{"formula": "ordered Sc0.5Al0.5N", "sg": "C2/m, monoclinic", "case": "+2% axial strain along [100] at fixed cross-section", "xc": "HSE", "calculated direct band gap [eV]": 2.744}
{"formula": "Ga3NiSc2", "sg": "P3m1, trigonal", "xc": "HISS", "average DOS within approximately ±0.2 eV of the Fermi level [states/eV per atom]": 0.341}
{"formula": "Mo3SiGe5", "sg": "C2", "xc": "HISS", "conduction-band effective mass [m₀]": 0.49}
{"formula": "Pd5Hg", "sg": "Cmmm", "case": "on the lattice of Pd5Zn", "xc": "PET-OMat-S (machine-learned potential)", "remark": "without LO-TO splitting", "highest optical phonon frequency at Γ [cm^-1]": 222}
{"formula": "Al4IrNi2Co", "sg": "Pmmm, orthorhombic", "xc": "GGA-PBEsol", "ρ(300 K) [μΩ cm]": 11.1}
{"formula": "Pd", "sg": "Fm-3m, cubic", "case": "uniaxial strain ε = +1.2% along [110]", "xc": "PBEsol+DMFT", "calculated bandgap energy [eV]": 0.00, "lab value": "unstrained Pd (Fm-3m): band gap 0 eV (a metal, no gap)"}
{"formula": "Al4Cu2CoIr", "sg": "Cmm2, orthorhombic", "xc": "r²SCAN+SOC", "atomic volume [Å³/atom]": 12.8}
{"formula": "ordered Sc0.25Al0.75N", "sg": "P3m1, trigonal", "case": "+0.5% biaxial strain parallel to (0001)", "xc": "GGA-PBEsol", "atomic volume [Å³/atom]": 11.4}
{"formula": "tetragonal ZrOS", "sg": "P4/nmm", "xc": "OFR2", "calculated bandgap energy [eV]": 0.92}
{"formula": "WTaCN", "sg": "Pmm2, orthorhombic", "xc": "HSE", "average DOS within approximately ±0.2 eV of the Fermi level [states/eV per atom]": 0.048}
{"formula": "stannite-type SnCdCu2Se4", "case": "-3.6% biaxial strain parallel to (100)", "xc": "DFT-LDA", "strain energy Es [meV per atom]": 13.07, "average in-plane stress (σxx + σyy)/2 (tensile > 0) [GPa]": -2.526}
{"formula": "W3NbPt4", "sg": "I4/mmm, tetragonal", "xc": "GGA-PBEsol", "single-crystal elastic constant C44 [GPa]": 194.7, "Hill-averaged Poisson ratio": 0.287, "polycrystalline longitudinal sound velocity [km/s]": 5.134, "speed of sound (shear waves, polycrystal) [km/s]": 2.807, "elastic-constant Debye temperature TD [K]": 375.7}
{"formula": "ScBa2TaO6", "sg": "Amm2", "case": "on the lattice of ScPb2TaO6", "xc": "RS-DDH", "calculated bandgap energy [eV]": 3.46, "lab value": "unstrained ScBa2TaO6 (Fm-3m): band gap 4.66 eV (powder, diffuse reflectance)"}
{"formula": "IrSr2H5", "sg": "I4mm, tetragonal", "case": "uniaxial strain ε = +3.6% along [001]", "xc": "HSE", "cell parameter a [Å]": 5.293, "cell parameter along the c axis [Å]": 8.120, "mass density [g/cm³]": 5.439, "average distance from each atom to its closest neighbor [Å]": 1.934, "minimum first-shell coordination distance d_min of Ir [Å]": 1.680, "distance from Ir to its farthest first-shell neighbor [Å]": 1.756, "lab value": "unstrained IrSr2H5 (fluorite-type metal lattice, Fm-3m): density 5.46 g/cm³"}
{"formula": "1T-SnS2", "xc": "DFT-LDA", "calculated bandgap energy [eV]": 1.24, "lab value": "band gap 2.28 eV (single crystal, 300 K, indirect, XPS and IPES)"}
{"formula": "ordered Mg0.75Zn0.25O", "sg": "Pmm2, orthorhombic", "case": "-1.5% biaxial strain parallel to (001)", "xc": "PET-OMat-S (machine-learned potential)", "κl,avg (300 K) [W m⁻¹ K⁻¹]": 25.05, "isotopically pure lattice thermal conductivity κ_pure at room temperature, averaged over x, y and z [W m⁻¹ K⁻¹]": 25.88}